Simulation summary

Compound	Symmetry	Case	Theory	Remark	ω_max(Γ) [cm⁻¹]	experiment
Pt₆MoZn	P4/mmm, tetragonal	-	PBEsol	without LO-TO splitting	216	-
ScGeNO₂	Imma, orthorhombic	-	BEEF-vdW	without LO-TO splitting	702	-
cubic calcium hexafluorozirconate	Fm-3m, cubic	(001) in-plane biaxial strain of +2.4%	r2SCAN	without LO-TO splitting	604	unstrained CaZrF6 (Fm-3m): highest zone-centre phonon 637 cm⁻¹ (powder, 295 K, micro-Raman)
Ta₂PbBa₃O₉	P-3m1, trigonal	-	r2SCAN	without LO-TO splitting	820	-
C₃Si₅	R3m, rhombohedral	-	MACE-MPA-0 (machine-learned potential)	without LO-TO splitting	776	-
Zn₃Cd₂S₂Te₃	R3m, rhombohedral	-	PET-OMat-S+D3(BJ) (machine-learned potential)	without LO-TO splitting	311	-
manganese aluminum boride MAB phase	-	+2% uniaxial deformation along [100], cell otherwise fixed	PET-OMat-S (machine-learned potential)	without LO-TO splitting	859	-
B2NP	P-4m2	at 2 GPa	GFN1-xTB (tight binding)	without LO-TO splitting	916	-
V₃Ba₂O₉	P2₁, monoclinic	(001) in-plane biaxial strain of -0.5%	PBEsol	without LO-TO splitting	916	-
indium(III) telluride (In₂Te₃)	I4₁md, tetragonal	-	r2SCAN	without LO-TO splitting	201	-
GaInLi₂Te₄	I-4, tetragonal	-	MACE-MPA-0 (machine-learned potential)	without LO-TO splitting	340	-
GeSi₃	P2/m, monoclinic	-1.5% biaxial (010) strain at constant perpendicular cell length	Tersoff (force field)	without LO-TO splitting	553	Si0.75Ge0.25 (diamond-type random alloy, Fd-3m): highest zone-centre phonon 502 cm⁻¹ (film, 300 K, Raman scattering)